Computed values

* NaNbO3 (R3c): PBEsol density ρ 4.555 g/cm³, average nearest-neighbor distance ⟨d_NN⟩ 1.998 Å, lattice parameter a 5.494 Å, lattice parameter c 13.71 Å, average Na-site bond length (6 nearest neighbors) 2.482 Å [observed: a = 5.486, c = 13.73 Å (84 K, diffraction); NaNbO3 (orthorhombic, Pbcm): density 4.55 g/cm³]
* GeSbTi (No. 129): r2SCAN out-of-plane (c-axis) ρλ product 50.26 10⁻¹⁶ Ω m²
* galena (PbS) (No. 225), under an applied pressure of 3 GPa: r2SCAN lattice parameter a 5.882 Å, density ρ 7.808 g/cm³, average nearest-neighbor distance ⟨d_NN⟩ 2.941 Å, shortest center-to-vertex distance in the Pb coordination polyhedron 2.941 Å, longest Pb–X distance (X = first-shell neighbor) 2.941 Å, (V − V_0)/V_0 -4.579 % [observed: PbS (Fm-3m) at ambient pressure: a = 5.93 Å (single crystal, 300 K); PbS (cubic, Fm-3m) at ambient pressure: density 7.6 g/cm³ (298 K)]
* CMoNbRu (No. 187): r2SCAN lattice parameter a 3.025 Å, lattice parameter c 13.44 Å, density ρ 9.415 g/cm³, average nearest-neighbor distance ⟨d_NN⟩ 2.283 Å
* Al2Cu (No. 123): PBE N(E) within ~0.2 eV of E_F 0.292 states/eV per atom
* antifluorite Li2S (Fm-3m), at 1.5 GPa: PET-OMAD-S (machine-learned potential) mean κ_lat (T = 300 K) 15.11 W m-1 K-1, lattice thermal conductivity (κ_xx + κ_yy + κ_zz)/3 at 300 K with one isotope per element 15.79 W m-1 K-1
* rock-salt NaCl (Fm-3m): r2SCAN electron band mass 0.40 m0
* β-brass (CuZn): WC V/N 12.2 Å³/atom [observed: volume 12.77 Å³/atom (diffraction)]
* OsB2 (P63/mmc): PBEsol V/N 9.0 Å³/atom [observed: OsB2 (Pmmn): volume 9.14 Å³/atom (diffraction)]
* ordered Ga0.5Al0.5P (No. 115), -2% biaxial strain parallel to (001): PBEsol C13 68.87 GPa, C33 149.7 GPa, C44 62.40 GPa, total energy per atom referenced to zero strain 7.445 meV/atom, VRH Poisson's ratio 0.279, v_L (polycrystal) 6.937 km s⁻¹
* α-Ti (No. 194), under an applied pressure of 5 GPa: SCAN N(E) within ~0.2 eV of E_F 0.882 states/eV per atom, mean magnitude of the group velocity on the Fermi surface 3.080 10⁵ m/s
* ordered Mg0.75Zn0.25O (No. 221), -1% biaxial strain parallel to (001): r2SCAN electron band mass 0.31 m0